Computed values

compound & symmetry & case & functional & remark & result & measured \\
\hline
Mo2WVSi8 & Pmmm & - & PBEsol & - & electrical resistivity at 300 K 26.6 μΩ cm & - \\
Fe6SnPb5 & Imm2 & - & r2SCAN & - & formation energy 0.27 eV per atom & - \\
Zr3As4 & I-43d & - & PET-OMat-S (machine-learned potential) & - & min. optical phonon freq. at Γ (imag. as negative) 75.95 cm⁻¹ & - \\
ZnSiGeO5 & C2/c & - & r2SCAN & - & ρ 4.916 g/cm^3; average nearest-neighbor distance ⟨d_NN⟩ 1.778 Å; lattice parameter a 6.995 Å; lattice parameter b 7.969 Å; lattice constant c 6.834 Å; interaxial angle β in the conventional cell 119.2 ° & - \\
Sn2SeTe & R-3m & - & r2SCAN & without LO-TO splitting & highest-frequency Γ mode without LO–TO splitting 146 cm⁻¹ & - \\
Sr4AsBiO & I4mm & - & r2SCAN & doubtful & directionally averaged hole effective mass (harmonic mean) 0.328 mₑ & - \\
Bi2Pb2STe4 & R3m & - & mBEEF & - & calculated band gap E_g 0.40 eV & - \\
Mg3BN3 & P4/mmm & (001) biaxial strain, ε = +1% & PBEsol & - & E_strain 1.737 meV/atom; ⟨σ_∥⟩ (tension positive) 2.646 GPa & - \\
In3AgAs2S2 & P-4m2 & - & PBEsol & - & c44 25.19 GPa; Poisson's ratio (Hill) 0.347; longitudinal sound velocity v_l (polycrystalline) 4.006 km/s; polycrystalline shear wave velocity 1.937 km/s; elastic-constant Debye temperature T_D 218.8 K & - \\
InGa3PAs3 & Amm2 & - & HSE06 & - & calculated band gap E_g 0.83 eV & - \\
Sc3MgO & Pm-3m & [110]–[001] shear strain: +3% & HSE06 & - & min. optical phonon freq. at Γ (imag. as negative) 210.9 cm⁻¹ & - \\
AuSnSb & P213 & - & HSE06 & - & calculated band gap E_g 0.00 eV & - \\
SrPdH4 & Immm & - & GW (G0W0 from PBEsol) & - & calculated band gap E_g 2.76 eV & - \\
SrBi2S4 & R-3m & - & rVV10 & - & bulk modulus K 41 GPa & - \\
SnSr2BaO & P4/mmm & - & r2SCAN & - & formation energy -1.65 eV per atom & - \\
Ta2VCN2 & Cm & - & PET-MAD-S 1.6 (machine-learned potential) & without LO-TO splitting & highest-frequency Γ mode without LO–TO splitting 651 cm⁻¹ & - \\
GaInAg2Ti2 & P-6m2 & - & PBEsol & - & c33 185.7 GPa; c44 45.95 GPa; unscreened plasma energy averaged over polarisation directions 3.916 eV; basal-plane Drude plasma energy ħω_p 2.412 eV; Drude ħω_p (c-axis component) 5.862 eV; bulk resistivity × MFP, directional mean 11.26 10⁻¹⁶ Ω m² & - \\
CSi13 & R3m & - & r2SCAN & - & formation energy 0.14 eV per atom & - \\
Ca2LaLu & P4mm & - & HSE06 & - & Hill shear modulus 12.29 GPa; isotropic Young's modulus in the Voigt–Reuss–Hill (VRH) scheme 31.23 GPa; c11 43.49 GPa; c12 4.82 GPa; c13 19.81 GPa; c33 28.10 GPa & - \\
Co2RhNi3Cd6 & Immm & on the lattice of Co2RhNi3Zn6 & r2SCAN & without LO-TO splitting & highest-frequency Γ mode without LO–TO splitting 352 cm⁻¹ & - \\
MgSr2I6 & C2/m & - & r2SCAN & - & directionally averaged hole effective mass (harmonic mean) 0.812 mₑ & - \\
NiMoGe & Pnma & - & r2SCAN & - & density of states within about 0.4 eV of the Fermi energy 0.651 states/eV per atom & - \\
A15 Fe & Pm-3n & +2.4% biaxial strain in the (001) plane & PBEsol & - & min. optical phonon freq. at Γ (imag. as negative) 136.9 cm⁻¹ & - \\
SrBi2ZrO6 & R3 & - & r2SCAN & - & formation energy -2.35 eV per atom & - \\
In2Ga4PSb5 & P3m1 & - & HSE06 & - & calculated lowest direct bandgap 0.225 eV & - \\
SnZrS4 & P3m1 & 2/2 superlattice & vdW-DF-C09 & - & average volume per atom 22.1 Å^3/atom & - \\
ZrHfS2Te2 & P-3m1 & +1.5% equibiaxial strain in (0001), other strain components zero & LDA (VWN) & - & density of states within about 0.2 eV of the Fermi energy 0.321 states/eV per atom & - \\
ilmenite-type MgGeO3 & R-3 & -3% uniaxial deformation along [0001] & r2SCAN+D3(BJ) & - & calculated band gap E_g 4.93 eV & unstrained MgGeO3 (Pbca): optical gap = 5.68 eV (polycrystal, 295 K, diffuse reflectance) \\
PdSr2H4 & I4/mmm & - & PBEsol & - & calculated lowest direct bandgap 1.265 eV & - \\
HgMgO2 & P63/mmc & - & LDA & - & calculated lowest direct bandgap 1.849 eV & - \\
V2SnSrO8 & P-3m1 & - & r2SCAN & - & min. optical phonon freq. at Γ (imag. as negative) -44.75 cm⁻¹; one-third of the trace of the high-frequency dielectric tensor 3.434; directionally averaged long-wavelength refractive index 1.853; extraordinary minus ordinary refractive index -0.064 & - \\
NbZrC2 & R3m & - & HSE12s+SOC & - & calculated band gap E_g 0.00 eV & - \\